Calculated properties

NbGe2 (P6222) by revTPSS -> energy of formation -0.52 eV per atom [experiment: formation enthalpy = -20.8 kcal/mol (298 K)]
LiCuAl (P-3m1) by DFT-r2SCAN -> volume 13.5 Å³ per atom
LuBiSc2(BO3)4 (P1) by DFT-r2SCAN -> bulk modulus 123 GPa
Bi3B4Br5 (R3) by r2SCAN+rVV10 -> density 5.46 g/cm³, energy above competing phases 44 meV/atom, cohesive energy 3.76 eV/atom
WCoSi (Ama2), (010) surface, no spin by DFT-r2SCAN -> surface energy 3.02 J/m²
Mg3Zn15Ge2F40 (Pm) by DFT-r2SCAN -> hole self-trapping energy 1.76 eV, depth of the self-trapped hole's level 3.35 eV
AgPtO3 (Cmcm) by r2SCANh -> energy of formation -0.32 eV per atom
NaCaAlTeO6 (P21), ion: Mn2+, site: Ca by a hybrid's calculation of manganese's light (HSE06 ΔSCF on r2SCAN+U's structure, scaled to measurement) -> energy of Mn²⁺'s emission 2.21 eV
Ni12Si (Im-3), (111) surface plane by DFT-r2SCAN -> surface energy 2.18 J/m²
Sc3Nb2InB8Sb (P3m1) by DFT-r2SCAN -> bulk modulus 141 GPa
K3Al5Te8 (C2) by r2SCAN+rVV10 -> calculated band gap 1.84 eV
Fe4Co5 (I4/mmm) by DFT-r2SCAN -> energy of the cheapest swap of two unlike atoms 0.10 eV
Be11CrSe12 (Fdd2), (010) surface plane by DFT-r2SCAN -> surface energy 0.15 J/m²
Zn9Se8Cl2 (P-4m2) by r2SCAN+rVV10 -> volume 22.6 Å³ per atom
CsGdF4 (Pmma) by DFT-r2SCAN -> elongation of the equilibrium shape 1.36, flatness of the equilibrium shape 1.38, share of the equilibrium shape on its main form of face 35 %, mean surface energy of the equilibrium shape 0.32 J/m², formation energy of a 5 nm particle -3.849 eV per atom, sphericity of the equilibrium shape 0.86
KCu3Ni3In(P2O7)4 (P2) by r2SCAN+U -> density 4.15 g/cm³, energy above competing phases 41 meV/atom